DFT results

SrCu2ThTe4 (space group C2/m)
functional: HSEsol
volume: 29.7 Å³ per atom

CsMnCu₃As₂ (space group P2₁/m)
functional: r²SCAN+rVV10
density: 6.32 g/cm³
energy above competing phases: 35 meV/atom
cohesive energy: 3.55 eV/atom
states at Fermi level: 0.05 per eV per atom

HfW2O8 (space group P2)
functional: r²SCANh
volume: 12.8 Å³ per atom

potassium hydrogen sulfate (space group Pna2₁)
functional: DD-r²SCANH
calculated band gap: 10.78 eV

Fe₉O₁₀ (space group P1̄)
functional: r²SCAN+U
density: 5.47 g/cm³
energy above competing phases: 44 meV/atom

NaLiMn₂N₂ (space group P4mm)
functional: r²SCAN+rVV10
calculated least direct gap: 0.26 eV

Sr2FeH6 (space group Fm-3m)
functional: PBE
density: 3.82 g/cm³
cohesive energy: 2.93 eV/atom

Sc₃B₅C (space group P6̄2m)
functional: r²SCAN, from the elastic constants
longitudinal sound speed of a polycrystal: 11.36 km/s
shear sound speed of a polycrystal: 7.49 km/s
Debye temperature from the elastic constants: 1143 K

Cs₂Rb₇I₉ (space group Amm2)
functional: r2SCAN
density: 3.19 g/cm³
cohesive energy: 2.68 eV/atom

BaBi₂Te₄ (space group I4̄2d)
functional: r²SCAN+rVV10
volume: 35.9 Å³ per atom

VP2O7 (space group P1)
functional: r²SCAN+U
formation energy: -2.27 eV per atom

Na₂H₂S₃O₁₀F₂ (space group P2₁2₁2)
functional: r²SCAN+rVV10
formation energy: -1.66 eV per atom

Cu₂PO₄ (space group I4̄2m)
functional: vdW-DF3-opt2
volume: 11.8 Å³ per atom

Cr6GeSe (space group Pm-3)
functional: PBE
density: 8.00 g/cm³
energy above competing phases: 221 meV/atom
cohesive energy: 3.83 eV/atom
states at Fermi level: 0.82 per eV per atom

TiSnF₈ (space group P2)
functional: r²SCAN+rVV10
magnetic moment: 0.00 μB per atom

TmB₂C₂ (space group P4/mbm)
functional: PBE
volume: 9.9 Å³ per atom
lab value: volume = 9.86 Å³/atom (diffraction)